First-principles data

cubic TiGe (Fm-3m) was studied in MACE-MPA-0 (machine-learned potential) (remark: without LO-TO splitting), where its highest zone-center phonon frequency equals 255 cm⁻¹.
cubic barium tin oxide (BaSnO3) (Pm-3m) (8 GPa) was studied in rigid-ion Morse (force field) (remark: without LO-TO splitting), where its highest zone-center phonon frequency equals 727 cm⁻¹. In experiments on BaSnO3 (cubic perovskite, Pm-3m), the highest zone-centre phonon is 723 cm⁻¹ (single crystal, LO3 mode, flux-grown, far-IR spectroscopy).
Within Tersoff (force field), orthorhombic SiGe (Pmma) (3 GPa) (remark: without LO-TO splitting) is found to have a highest zone-center phonon frequency of 535 cm⁻¹. Experimentally, Si0.5Ge0.5 (diamond-type random alloy, Fd-3m) has a highest zone-centre phonon of 490 cm⁻¹ (film, 300 K, Raman scattering).
Ba2BiSbS6 (Fm-3m) was studied in PET-OMat-S (machine-learned potential) (remark: without LO-TO splitting), where its highest zone-center phonon frequency equals 340 cm⁻¹.
NaLaZr2O6 (Cm) was studied in PBE (remark: without LO-TO splitting), where its highest zone-center phonon frequency equals 738 cm⁻¹.
Li2TaNbSe6 (R3) was studied in MACE-MPA-0 (machine-learned potential) (remark: without LO-TO splitting), where its highest zone-center phonon frequency equals 277 cm⁻¹.
Within PET-MAD-S 1.6 (machine-learned potential), monoclinic Si3C2Ge (Cm) (remark: without LO-TO splitting) is found to have a highest zone-center phonon frequency of 794 cm⁻¹.
Within PBE, B1 lanthanum phosphide (remark: without LO-TO splitting) is found to have a highest zone-center phonon frequency of 169 cm⁻¹.
orthorhombic Al2YLuO6 (Imm2) was studied in MACE-MPA-0+D3(BJ) (machine-learned potential) (remark: without LO-TO splitting), where its highest zone-center phonon frequency equals 773 cm⁻¹.
Within PET-MAD-S 1.6 (machine-learned potential), HfSiO4 (Cmmm) (remark: without LO-TO splitting) is found to have a highest zone-center phonon frequency of 877 cm⁻¹. In the lab, HfSiO4 (I41/amd) shows a highest zone-centre phonon of 1022 cm⁻¹ (powder, Raman spectroscopy).
cubic InAl3P4 (P-43m) (-0.5% axial strain in the [001] direction) was studied in PET-OMAD-S (machine-learned potential) (remark: without LO-TO splitting), where its highest zone-center phonon frequency equals 421 cm⁻¹.
cubic Hf2Pd (Fm-3m) (fixed PdAl2 cell) was studied in PBE (remark: without LO-TO splitting), where its highest zone-center phonon frequency equals 230 cm⁻¹.
Within MACE-MPA-0 (machine-learned potential), ScMnBC (P4mm) (remark: without LO-TO splitting) is found to have a highest zone-center phonon frequency of 1169 cm⁻¹.
Within SevenNet-l3i5 (machine-learned potential), tetragonal indium monotelluride (InTe) (I4/mcm) (+2% equibiaxial strain in (001)) (remark: without LO-TO splitting) is found to have a highest zone-center phonon frequency of 163 cm⁻¹.
Within PBE, a 2D form of VTeSe (fixed NbTeSe cell) (remark: without LO-TO splitting) is found to have a highest zone-center phonon frequency of 288 cm⁻¹.
Within rev-vdW-DF2, orthorhombic AlW (Cmmm) (remark: without LO-TO splitting) is found to have a highest zone-center phonon frequency of 353 cm⁻¹.